CaMgH2N2 in Pnnm by DFT-HSE06 => formation energy from the elements -0.61 eV atom⁻¹
WMo2Cr in F-43m, -0.75% biaxial strain in the (001) plane by DFT-HSE06 => atomic volume 14.4 Å^3/atom
Ta2MoGa in P4/mmm by WC => DOS near E_F (about ±0.2 eV) 0.629 states/eV per atom
Fr4Na4Te3Se in I4mm by DFT-PBEsol => atomic volume 38.5 Å^3/atom
CSi7 in Pm by DFT-PBEsol => calculated density 2.526 g/cm^3, mean distance to the closest neighbouring atom 2.129 angstrom, unit-cell edge length a 6.019 angstrom, lattice constant b 3.608 angstrom, unit-cell parameter c 6.317 angstrom, lattice parameter β (conventional cell) 90.50 deg
Be2CdSe2Te in Cmc21 by DFT-PBEsol => m_h* (harmonic average over directions) 0.311 m₀, Hill shear modulus 30.96 GPa, polycrystalline Young's modulus (Hill) 79.83 GPa, Voigt-Reuss-Hill Poisson ratio ν_VRH 0.289, aggregate compressional wave velocity V_P 4.419 km/s
InGa4N3Sb2 in R3m by SevenNet-l3i5 (machine-learned potential) (remark: without LO-TO splitting) => maximum zone-center phonon frequency (no LO-TO splitting) 543 1/cm
In2B5N6P in R3m by DFT-r2SCAN => formation energy from the elements -0.12 eV atom⁻¹
Mg4Pt3AuGa2 in C2 by DFT-PBEsol => DOS near E_F (about ±0.4 eV) 0.314 states/eV per atom
glaserite-type K3YV2O8 by r²SCAN+SOC => atomic volume 16.3 Å^3/atom [observed: volume = 16.37 Å³/atom (293 K, diffraction)]
indium orthophosphate (InPO4) in I41/amd by MS2 => m_h* (harmonic average over directions) 9.191 m₀
IrRhPt10 in C2/m, +4.5% biaxial strain in the (001) plane, other dimensions held by DFT-PBEsol => lowest zone-center optical phonon frequency (negative if imaginary) 67.56 1/cm
ordered Sr2NCl0.5I0.5 in R-3m by DFT-PBEsol => elastic constant C33 88.06 GPa, elastic constant C44 27.49 GPa, Voigt-Reuss-Hill Poisson ratio ν_VRH 0.249, aggregate compressional wave velocity V_P 4.405 km/s, polycrystalline transverse sound velocity 2.548 km/s, Debye characteristic temperature from elastic data 290.7 K
YAgSe2 in C2 by EV93 => m_h* (harmonic average over directions) 0.545 m₀
ordered Hf0.5Zr0.5S2 in P-3m1, 1 + 1 superlattice by LC-ωPBE => calculated E_gap 6.42 eV
SrCaNI in P-3m1, -1.5% biaxial strain in the (0001) plane by MACE-MPA-0+D3(BJ) (machine-learned potential) => atomic volume 23.7 Å^3/atom
Hf2SbS in R3m by DFT-r2SCAN => formation energy from the elements -0.96 eV atom⁻¹
dehydroxylated pyrophyllite (Al2Si4O11) in P-1, +0.75% uniaxial strain along [010] by DD-r²SCANH => calculated direct band gap 8.802 eV
SrCaTe2 in R-3m by PET-OMAD-S (machine-learned potential) => Hill shear modulus 23.16 GPa, polycrystalline Young's modulus (Hill) 57.52 GPa, elastic constant C11 65.95 GPa, elastic constant C12 19.48 GPa, elastic constant C13 25.98 GPa, elastic constant C33 59.85 GPa
ZnIn2 in Cmmm by vdW-DF3-opt1 => DOS near E_F (about ±0.2 eV) 0.426 states/eV per atom
SrMnCoP2 in I-4m2, on the lattice of SrMnIrP2 by DFT-r2SCAN => lowest zone-center optical phonon frequency (negative if imaginary) 96.51 1/cm
NbSiC2 in P63mc by SevenNet-l3i5 (machine-learned potential) => bulk modulus B_0 179 GPa
ordered Rb0.5K0.5Se0.5S0.5 in P3m1 by DFT-PBEsol => m_h* (harmonic average over directions) 1.784 m₀, Hill shear modulus 9.49 GPa, polycrystalline Young's modulus (Hill) 24.03 GPa, elastic constant C11 35.61 GPa, elastic constant C12 18.36 GPa
IrIn6 in P4/mmm, -2% biaxial strain in the (001) plane by DFT-PBEsol => atomic volume 23.3 Å^3/atom